Calculated properties

Within rev-vdW-DF2, Sb2Ga3N3As2 (R3m) is found to have an atomic volume of 17.0 Å^3/atom.
BaSnO2 (P4mm) was studied in LDA, where its conduction-band effective mass equals 0.31 m_e.
CdCl2 (R-3m) was studied in PBE+D3(BJ) (remark: doubtful), where its lattice constant c equals 17.46 Å. As measured, CdCl2 (R-3m) has c = 17.48 Å (CdCl2 type).
Ga3Te4 (Fd-3m) was studied in PET-MAD-S 1.6 (machine-learned potential), where its enthalpy of formation equals -0.24 eV per atom.
Within PBEsol, Hf2N (P42/mnm) (under biaxial strain of -2.4% in the (110) plane) is found to have an atomic volume of 14.5 Å^3/atom.
YSc5N6 (Pmmm) (under biaxial strain of +1.6% in the (001) plane) was studied in PET-MAD-S 1.6 (machine-learned potential), where its strain energy per atom equals 7.966 meV atom⁻¹ and its average in-plane stress (tensile positive) equals 6.537 GPa.
Within PBE, a two-dimensional structure of GeS (uniaxial ε = +1.5% along the shortest lattice translation) is found to have a valence band maximum below the vacuum level of 5.06 eV.
rhombohedral BiAlO3 (R3c) was studied in r2SCAN, where its calculated VBM–CBM gap equals 3.30 eV.
Ga2AlN3 (Cm) (under biaxial strain of +1.5% in the (001) plane) was studied in PBEsol, where its calculated direct gap E_g,dir equals 2.359 eV. Measurements on Ga2AlN3 (alloy, P63mc) find a band gap of 4.09 eV (film, photoluminescence peak).
Within PBEsol, a sheet of Sn3Se5S (+2% biaxial strain in its plane) (remark: doubtful) is found to have a valence band maximum below the vacuum level of 6.22 eV.
SnO2 (P6222) was studied in PET-MAD-S 1.6+D3(BJ) (machine-learned potential), where its atomic volume equals 22.4 Å^3/atom. In the lab, SnO2 (P42/mnm) shows a volume of 11.91 Å³/atom (diffraction).
A two-dimensional structure of InGaSe2 was studied in rev-vdW-DF2 (remark: doubtful), where its electron affinity (EA) equals 4.83 eV.